Computed values

1. tetragonal BaTiO3 (space group P4mm, No. 99), uniaxial strain ε = +1.6% along [001]: PBE total energy per atom referenced to zero strain 0.352 meV/atom, uniaxial stress (tension positive) 0.699 GPa
2. monoclinic Cu2PbO2 (space group C2/c, No. 15), -2.25% (010) biaxial strain: PBE (remark: doubtful) harmonic mean of the directional hole effective masses 1.274 m_e
3. orthorhombic Rb2TiCl4Br2 (space group Imm2, No. 44), constrained to the Cs2TiCl4Br2 lattice: r²SCAN calculated E_g (direct) 1.903 eV
4. rhombohedral Li2TaPO6 (space group R3, No. 146): HSE06@PBE calculated VBM–CBM gap 5.4 eV
5. 21R-SiC (space group R3m, No. 160): PBE volume per atom 10 Å³ per atom; vs experimental value: SiC (P3m1): volume = 10.34 Å³/atom (diffraction)
6. LaPt3B (space group P6/mmm), +0.8% biaxial strain in the (0001) plane: MACE-MPA-0 (machine-learned potential) total energy per atom referenced to zero strain 1.880 meV/atom, average in-plane normal stress (+ tensile, − compressive) 2.136 GPa
7. LiFeP (space group P4/nmm): PET-MAD-S 1.6 (machine-learned potential) (remark: without LO-TO splitting) maximum zone-center phonon frequency (no LO-TO splitting) 413 cm^-1
8. hexagonal ordered W0.75Mo0.25S2 (space group P-6m2, No. 187), under 1.5 GPa pressure: GFN1-xTB (tight binding) volume per atom 17 Å³ per atom
9. tetragonal SrFeO2 (space group P4/mmm, No. 123), +1.6% (001) biaxial strain: PBE total magnetic moment per atom 0.8 Bohr magnetons per atom
10. monoclinic ordered PdCo3Ge0.5Si3.5 (space group Pm, No. 6): PET-OMat-S (machine-learned potential) volume per atom 13 Å³ per atom
11. orthorhombic YScInN3 (space group Imm2, No. 44), -1.6% (001) biaxial strain: PET-OMAD-S (machine-learned potential) total energy per atom referenced to zero strain 7.471 meV/atom, average in-plane normal stress (+ tensile, − compressive) -5.977 GPa
12. tetragonal AuBi4 (space group P4/nbm, No. 125), constrained to the PtBi4 lattice: PBE average nearest-neighbor distance 3.003 Å, average of the 8 shortest interatomic distances from the Au site 3.003 Å
13. tetragonal Al3AsSb2 (space group I-4m2, No. 119): PBEsol E_form -0.2 eV atom⁻¹
14. Pb3In2O6 (space group I4/mmm): PBEsol m_e* 0.46 m_e
15. monoclinic CoNi3Si8 (space group C2/m, No. 12), +2% (100) biaxial strain: CHGNet 0.3.0 (machine-learned potential) volume per atom 13 Å³ per atom
16. trigonal ZrMoCN (space group P3m1, No. 156): vdW-DF2 near-Fermi-level density of states (DOS, window half-width ≈ 0.2 eV) 0.376 states/eV per atom, ⟨v_F⟩ 3.663 10⁵ m/s
17. HfTi2N3 (space group P-3m1): PBEsol (remark: doubtful: it includes the strain energy of another functional's geometry) E_form -1.9 eV atom⁻¹
18. monoclinic ordered Sn0.25Ge0.5Si0.25O2 (space group C2, No. 5): MACE-MPA-0 (machine-learned potential) volume per atom 17 Å³ per atom
19. trigonal NiIn2 (space group P-3m1, No. 164): PBEsol density ρ 8.519 g/cm³, average nearest-neighbor distance 2.618 Å, unit-cell edge length a 3.196 Å, cell length c 6.355 Å, average of the 3 shortest interatomic distances from the In site 2.618 Å
20. tetragonal NaGa4 (space group I4/mmm, No. 139), uniaxial strain ε = +1% along [001]: AM05 volume per atom 20 Å³ per atom; vs experimental value: unstrained NaGa4 (I4/mmm): volume = 19.96 Å³/atom (diffraction)
21. tetragonal ordered ZnGe0.25Si0.75N2 (space group P-4, No. 81), +1.6% (110) biaxial strain: PET-OMAD-S (machine-learned potential) total energy per atom referenced to zero strain 6.632 meV/atom, average in-plane normal stress (+ tensile, − compressive) 6.207 GPa
22. tetragonal ordered GeZr0.5Ti0.5O3 (space group P4mm, No. 99): PBEsol (remark: without LO-TO splitting) maximum zone-center phonon frequency (no LO-TO splitting) 814 cm^-1
23. rhombohedral ScBN2 (space group R3m, No. 160): PBEsol static k value 22
24. orthorhombic SnWO5 (space group Pmc2_1, No. 26), uniaxial [001] strain of +2%, laterally clamped: PBEsol lowest ω_opt(Γ) (< 0 if imaginary) 37.09 cm^-1, average electronic part of the relative permittivity 3.809, n_∞ (orientational average) 1.952
25. tetragonal ordered Sn0.5Si0.5O2 (space group I4_1md, No. 109), uniaxial [001] strain of +1%, laterally clamped: MACE-MPA-0 (machine-learned potential) total energy per atom referenced to zero strain 1.712 meV/atom, uniaxial stress (tension positive) 5.241 GPa
26. chalcopyrite ZnSiAs2: PBEsol volume per atom 21 Å³ per atom
27. tetragonal YNbO4 (space group P-4m2, No. 115): PBEsol unit-cell edge length a 3.555 Å, cell length c 5.346 Å, density ρ 6.041 g/cm³, average nearest-neighbor distance 2.088 Å, minimum pair distance r_min around Nb sites 2.013 Å; vs experimental value: YNbO4 (C2/c): density = 5.52 g/cm³
28. GaAlP2 (space group P3m1), at 20 GPa: LDA volume per atom 17 Å³ per atom
29. monoclinic ordered Cd0.5Hg0.5InAlO4 (space group Pm, No. 6), -2.4% (001) biaxial strain: PBE unit-cell edge length a 5.665 Å, cell length b 3.272 Å, cell length c 9.578 Å, density ρ 6.915 g/cm³, average nearest-neighbor distance 2.016 Å, shortest center-to-vertex distance in the In coordination polyhedron 2.161 Å
30. C (space group R-3m), +0.8% biaxial strain in the (0001) plane: rev-vdW-DF2 lowest ω_opt(Γ) (< 0 if imaginary) 17.12 cm^-1
31. tetragonal SrPbSn2O6 (space group P4/mmm, No. 123): MACE-MPA-0 (machine-learned potential) volume per atom 14 Å³ per atom
32. trigonal TaNb2N3 (space group P-3m1, No. 164), under 2.5 GPa pressure: PBE near-Fermi-level density of states (DOS, window half-width ≈ 0.2 eV) 0.452 states/eV per atom